Formula & Symmetry & Case & experiment & Functional & Remark & Result \\
\hline
zirconium gallium selenide (ZrGaSe) & P4/nmm, tetragonal & - & - & r2SCAN & - & a-axis length 3.684 Å; c-axis lattice parameter 8.575 Å \\
intermetallic NbVRu2 & P4/mmm, tetragonal & - & - & r²SCAN+rVV10 & - & mean atomic volume 14 Å³/atom \\
tungsten tin sulfide (WSnS4) & Pmmn, orthorhombic & - & - & LDA & doubtful: it relaxed to a cell whose proportions differ from the given one's by over 8% & density of states within about 0.4 eV of the Fermi energy 0.362 states/eV per atom \\
YPd6Zn5 & Cmmm & - & - & HSE06 & - & calculated E_gap 0.0 eV \\
intermetallic TaRuCo & P6_3/mmc, hexagonal & - & - & AM05 & - & density of states within about 0.4 eV of the Fermi energy 0.697 states/eV per atom \\
intermetallic SrPtZn (11-20) & P6_3/mmc, hexagonal & thickness t = 6.5 Å & - & PBEsol & - & surface energy σ 1.0 J/m2 \\
copper germanide (Cu5Ge) & R32, rhombohedral & gallium incorporated on the germanium sublattice, site fraction 1/4 & - & PBEsol+D3(BJ) & - & density of states within about 0.4 eV of the Fermi energy 0.266 states/eV per atom \\
CoNiSi2 & P21 & (001) surface, 4.4 Å film & - & r2SCAN & - & E_vac − EF 4.8 eV \\
intermetallic CaAuBi2 (101) & P4/nmm, tetragonal & thickness t = 12.6 Å & - & r2SCAN & - & surface energy σ 0.4 J/m2 \\
intermetallic MnFe2PdNi2 & - & slab cut parallel to the (110) plane, approx. thickness 7 Å, Co instead of the outermost Mn & - & r2SCAN & - & total magnetic moment per atom 1.8 μB per atom \\
MnAsS4 & - & neutral As-on-S antisite (next to 1 As and 2 Mn) in a sheet, 36-atom cell, from the pure elements & - & MACE-MPA-0 (machine-learned potential) & - & ΔEf 0.8 eV \\
intermetallic Ag15In4Sn & P4/mmm, tetragonal & neutral vacant indium site (site 2 of 2), supercell of 40 atoms & - & LDA & - & density of states within about 0.4 eV of the Fermi energy 0.306 states/eV per atom \\
nickel niobium germanide (NiNbGe2) & P4/nmm, tetragonal & - & - & HSE06 & - & calculated E_gap 0.0 eV \\
intermetallic Zr2PdAl3 (10-10) & P6_3/mmc, hexagonal & thickness t = 13.9 Å & - & HSEsol+SOC & - & density of states within about 0.2 eV of the Fermi energy 0.648 states/eV per atom \\
intermetallic PdCuZnAl & - & slab cut parallel to the (110) plane, approx. thickness 11 Å, In instead of the outermost Al & - & HSEsol & - & calculated E_gap 0.0 eV \\
RbZn2BO3Br2 & R32, rhombohedral & gallium incorporated on the zinc sublattice, site fraction 1/8 & undoped RbZn2BO3Br2 (R32): optical gap = 5.79 eV (UV absorption edge) & r²SCAN0 & - & calculated max. energy gap near EF 2.906 eV; calculated E_gap (HOMO-LUMO) 2.504 eV; total magnetization of the cell 1 μB \\
UCuPO & P4/nmm & Ni substituting for Cu, 1 in 8 & - & PBEsol & - & density of states within about 0.4 eV of the Fermi energy 1.172 states/eV per atom; spin polarization near the Fermi level 82.59 %; total magnetization of the cell 14.77 μB; largest atomic spin magnetic moment 1.478 μB \\
lithium aluminum lead oxide (LiAlPb2O6) & R3, rhombohedral & neutral vacant lead site (site 1 of 2), supercell of 40 atoms & - & LDA & - & total magnetization of the cell 4 μB; largest atomic spin magnetic moment 0.698 μB \\
zirconium zinc indium carbide (Zr4ZnInC2) & P-6m2, hexagonal & cadmium incorporated on the zinc sublattice, site fraction 1/4 & - & r2SCAN & - & density of states within about 0.4 eV of the Fermi energy 0.508 states/eV per atom \\
Pt2Ge & P31m & - & - & SCAN+rVV10 & - & density of states within about 0.4 eV of the Fermi energy 0.211 states/eV per atom \\
intermetallic Ta6Ru5Rh (110) & C2/m, monoclinic & thickness t = 8.1 Å & - & PET-OMAD-S (machine-learned potential) & - & surface energy σ 3.1 J/m2 \\
zirconium tantalum titanium silicide (Zr3Ta2Ti3Si8) & Pm, monoclinic & neutral vacant titanium site (site 3 of 3), supercell of 32 atoms & - & rMS-RPBEl & - & density of states within about 0.4 eV of the Fermi energy 0.424 states/eV per atom \\
Ti5Nb2Au & I4/mmm & neutral Ti vacancy (next to 8 Ti), 32-atom cell & - & TM & - & density of states within about 0.4 eV of the Fermi energy 1.435 states/eV per atom \\
intermetallic TaIr3Al2 & P4/mmm, tetragonal & neutral vacant tantalum site, 24-atom supercell, referenced to the pure elements & - & MS-B86bl & doubtful: it includes the strain energy of another functional's geometry & ΔEf 4.0 eV \\
cadmium zinc sulfide (Cd3Zn2S5) & Imm2, orthorhombic & (100) surface plane, thickness t = 7.9 Å & - & HSE06 & - & surface energy σ 0.4 J/m2 \\
Ti2Rh3Cu & - & (10-10) film, about 7 Å thick ({211} on the underlying cubic axes), with Mn for the outermost Cu & - & r2SCAN & - & calculated E_gap 0.0 eV \\
indium gallium telluride (InGa2Te3) & - & neutral vacant tellurium site (site 6 of 6) in a sheet, supercell of 36 atoms & - & HSE06 & - & calculated max. energy gap near EF 1.493 eV; calculated E_gap (HOMO-LUMO) 1.493 eV \\
intermetallic AuCu4Sn & F-43m, cubic & silicon incorporated on the tin sublattice, site fraction 1/4 & - & r²SCAN+SOC & - & substitution energy E_sub 0.5 eV \\
Zn8N4H3F & C222, orthorhombic & - & - & PET-MAD-S 1.6 (machine-learned potential) & - & mean atomic volume 10 Å³/atom \\
cesium sodium chromium fluoride (Cs2NaCrF6) & Fm-3m, cubic & - & - & r2SCAN & - & total magnetic moment per atom 0.3 μB per atom \\
Ba2AuSb & P4/mmm & - & - & HISS & - & density of states within about 0.4 eV of the Fermi energy 0.266 states/eV per atom; isotropic shear modulus μ (Hill approximation) 19.10 GPa; VRH-averaged elastic modulus E 48.10 GPa; elastic tensor component C11 56.71 GPa; elastic tensor component C12 20.92 GPa; elastic tensor component C13 20.51 GPa \\
intermetallic V5Sn & Cmmm, orthorhombic & - & - & r2SCAN & - & formation energy -0.1 eV per atom \\